Q: What does SevenNet-l3i5 (machine-learned potential) give for ZrMoSi$_{2}$ (Pmm2) (remark: doubtful: it relaxed to a cell whose proportions differ from the given one's by over 8%; without LO-TO splitting)?
A: The ω$_{max}$(Γ) is 378 cm^-1.

Q: What does DFT (PBEsol) give for ZrSiO$_{4}$ (R$\bar{3}$m)?
A: The cell volume per atom is 9.3 Å^3/atom.
Experimentally, ZrSiO4 (I41/amd) has a volume of 10.86 Å³/atom (diffraction).

Q: What does DFT (r2SCAN) give for HfTaB$_{2}$ (P4/mmm)?
A: The incompressibility is 219 GPa.

Task: estimate the PBE+D4 result for BiTe$_{3}$ (R3m).
Answer: cell volume per atom 32.3 Å^3/atom

Q: What does PET-OMAD-S (machine-learned potential) give for LaPdGa6 (P4/mmm) (-3.6% biaxial strain in the (110) plane)?
A: The cell volume per atom is 18.3 Å^3/atom.

Task: estimate the DFT (PBEsol) result for In2Al2As3Sb (Pm).
Answer: softest optical mode frequency at q = 0 (negative if unstable) 48.63 cm^-1

Task: estimate the DFT (PBEsol) result for Ge$_{3}$Si$_{7}$ (R3m) (-0.8% biaxial strain parallel to (010)).
Answer: cell volume per atom 20.7 Å^3/atom

Task: estimate the DFT (PBEsol) result for TiV2NbO8 (Pm).
Answer: lattice constant a 5.851 Å, lattice constant b 3.842 Å, c-axis length 8.761 Å, ρ 3.125 g/cm3, mean distance to the closest neighbouring atom 1.843 Å and angle between the a and c axes of the conventional cell 90.44 deg

Task: estimate the DFT (r2SCAN) result for PbSi$_{4}$CGe$_{4}$ (Imm2) (+3% biaxial strain parallel to (001)).
Answer: theoretical band-gap energy 0.00 eV

Q: What does DFT-LDA give for LiSbSe$_{2}$ (R$\bar{3}$m)?
A: The theoretical E$_{g}$^dir is 0.522 eV.

Q: What does DFT (r2SCAN) give for GaAl$_{2}$P$_{3}$ (Cm) (remark: doubtful: it includes the strain energy of another functional's geometry)?
A: The formation energy from the elements is -0.66 eV atom⁻¹.

Task: estimate the MACE-MPA-0 (machine-learned potential) result for half-Heusler ZrCoBi.
Answer: softest optical mode frequency at q = 0 (negative if unstable) 182.3 cm^-1

Task: estimate the PBEsol+D3(BJ) result for an atomically thin sheet of Sb$_{2}$Te$_{3}$ (in-plane strain: +3%, biaxial).
Answer: IP 5.16 eV

Task: estimate the PET-OMat-S (machine-learned potential) result for Pb$_{2}$ZrTiO$_{6}$ (I4/m) (+1.6% biaxial strain parallel to (001)).
Answer: E$_{strain}$ 5.402 meV atom⁻¹ and mean biaxial stress (tension positive) 3.957 GPa

Task: estimate the PBE+U result for CaMg$_{4}$Sc (F$\bar{4}$3m).
Answer: cell volume per atom 25.7 Å^3/atom

Task: estimate the GFN1-xTB (tight binding) result for Si$_{2}$CGe (Pm) ([001] axis strained by +2.4%, remaining dimensions unchanged).
Answer: N(E) within ~0.2 eV of E$_{F}$ 0.064 states/eV per atom, E$_{strain}$ 5.934 meV atom⁻¹ and axial stress under uniaxial loading (tensile positive) 4.609 GPa

Q: What does optB88-vdW give for Cs$_{2}$Ca$_{2}$Cl$_{3}$Br$_{3}$ (Pmm2) (remark: doubtful: it includes the strain energy of another functional's geometry)?
A: The formation energy from the elements is -2.49 eV atom⁻¹.

Task: estimate the MACE-MPA-0 (machine-learned potential) result for Sr$_{2}$TiIrO$_{6}$ (P4/mbm).
Answer: formation energy from the elements -2.53 eV atom⁻¹

Task: estimate the PET-MAD-S 1.6 (machine-learned potential) result for rock-salt GaAs.
Answer: cell volume per atom 18.9 Å^3/atom
As measured, GaAs (F-43m) has a volume of 22.59 Å³/atom (diffraction).

Task: estimate the DFT (PBE) result for PbCaZrNbO$_{6}$ (F$\bar{4}$3m).
Answer: N(E) within ~0.2 eV of E$_{F}$ 0.336 states/eV per atom

Q: What does PBE0 give for kesterite-type Cu$_{2}$ZnSnSe$_{4}$ (-0.75% biaxial strain parallel to (001))?
A: The theoretical E$_{g}$^dir is 1.370 eV.
In the lab, unstrained Cu2ZnSnSe4 (tetragonal, I-4) shows a band gap of 1.0 eV.

Task: estimate the DFT (PBEsol) result for Ge$_{2}$WO$_{5}$ (C2/m).
Answer: cell volume per atom 14.9 Å^3/atom

Q: What does DFT (PBEsol) give for EuZnAlP2 (P2/m) (remark: doubtful: it includes the strain energy of another functional's geometry)?
A: The total energy with respect to the P21/m-ordered phase is -4.100 meV atom⁻¹.

Q: What does DFT (r2SCAN) give for TiRe$_{3}$S$_{4}$Te$_{4}$ (R3m)?
A: The cell volume per atom is 22.5 Å^3/atom.